First-principles data

Compound & Symmetry & Case & Functional & Remark & Highest phonon wavenumber at q = 0 (without LO–TO splitting) [cm-1] & measured \\
\hline
La₂Pt₂Mg & No. 71 & - & SevenNet-0 (machine-learned potential) & doubtful: it relaxed to a cell whose proportions differ from the given one's by over 8%; without LO-TO splitting & 232 & - \\
NaCaLuH₆ & No. 174 & -1.5% (0001) biaxial strain & DFT (PBEsol) & without LO-TO splitting & 1239 & - \\
Ag₂SeI₄ & No. 87 & lattice parameters set to Ag₂TeI₄ values & DFT (PBEsol) & without LO-TO splitting & 146 & - \\
Na₂MoOF₅ & No. 107 & - & DFT (PBEsol) & without LO-TO splitting & 941 & - \\
LaZrCo₂Sn₂ & No. 164 & - & MACE-MPA-0 (machine-learned potential) & without LO-TO splitting & 196 & - \\
RbMg₂BO₃Br₂ & No. 155 & - & DFT (r2SCAN) & without LO-TO splitting & 1263 & - \\
SrCaAuAs & F-43m & - & DFT (PBEsol) & without LO-TO splitting & 161 & - \\
Pb₅ZnSe₂Te₄ & No. 156 & - & DFT (PBEsol) & without LO-TO splitting & 183 & - \\
TlScF₆ & No. 148 & pressure: 15 GPa & hybrid DFT (HSE06) & without LO-TO splitting & 625 & - \\
FePbF₆ & No. 225 & - & DFT (PBEsol) & doubtful: the cells may be in different spin or electronic states, so their differences needn't come from the stated change; without LO-TO splitting & 475 & - \\
rutile VO2 & P42/mnm & +1% uniaxial strain along [110] & DFT (r2SCAN) & without LO-TO splitting & 633 & unstrained VO2 (low-temperature phase, P21/c): highest zone-centre phonon = 710 cm⁻¹ (infrared-active, E perpendicular to a_m, infrared spectroscopy) \\
PbNb2O6 & C2/m & +3% biaxial strain in the (001) plane & DFT (PBEsol) & without LO-TO splitting & 816 & - \\
2H-copper aluminum oxide & No. 194 & - & DFT (r2SCAN) & without LO-TO splitting & 862 & CuAlO2 (rhombohedral delafossite, R-3m): highest zone-centre phonon = 767.2 cm⁻¹ (Raman spectroscopy) \\
Mo₂NiSi₂ & No. 127 & - & hybrid DFT (HSE06) & without LO-TO splitting & 506 & - \\
Zr₂InGa & No. 123 & - & DFT (PBEsol) & without LO-TO splitting & 224 & - \\
Zn₃SSeTe & No. 8 & +3.38% shear deformation between [001] and [010] & r²SCAN+D3(BJ)-ATM & without LO-TO splitting & 306 & - \\